Q: What does MS-PBEl give for B20 PtAl (space group P213)?
A: The calculated electronic band gap is 0.0 eV.
As measured, PtAl (P213) has a band gap of 0 eV (a metal, no gap).

Q: What does HSE06 give for rock-salt MgSe (space group Fm-3m)?
A: The calculated electronic band gap is 2.7 eV.
Experiment gives MgSe (zinc blende, F-43m) a band gap of 4.05 eV (300 K).

Q: What does HSE06 give for Pb3Ta2O8 (space group R-3m) (constrained to the Ba3Ta2O8 lattice)?
A: The calculated electronic band gap is 4.3 eV.

Q: What does HSE06 give for Y3NiIn2Al3 (space group P-62m)?
A: The calculated electronic band gap is 0.0 eV.

Task: estimate the HSE06+D3 result for As2Se3 (space group P-3m1).
Answer: calculated electronic band gap 1.0 eV
In experiments on As2Se3 (amorphous), the optical gap is 1.8 eV (300 K, optical absorption).

Task: estimate the mBJ result for ordered Ga0.25Al0.75N (space group P3m1) (uniaxial strain ∥ [0001]: -0.75%).
Answer: calculated electronic band gap 4.5 eV
Experiment gives Ga0.25Al0.75N (alloy, P63mc) a band gap of 5.2 eV (film, doped, 295 K, photoluminescence).

Task: estimate the DD-PBE0 result for Li2TiF6 (space group P-31m) (constrained to the Li2HfF6 lattice).
Answer: calculated electronic band gap 9.3 eV

Task: estimate the PBEsol+SOC result for ZnPd2Cu (space group Fm-3m).
Answer: calculated electronic band gap 0.0 eV

Q: What does PBEsol+DMFT give for K2TlVSe4 (space group I-42m) (pressure: 1 GPa)?
A: The calculated electronic band gap is 1.1 eV.

Q: What does PBE0 give for Ca2CdI6 (space group P-31m)?
A: The calculated electronic band gap is 4.3 eV.

Q: What does HSE06 give for ordered AlAs0.4Sb0.6 (space group I-4m2)?
A: The calculated electronic band gap is 1.4 eV.

Q: What does WC give for PbTe (space group P63/mmc) (uniaxial strain ∥ [11-20]: +1.6%)?
A: The calculated electronic band gap is 0.0 eV.
In the lab, unstrained PbTe (rock salt, Fm-3m) shows a band gap of 0.32 eV (300 K).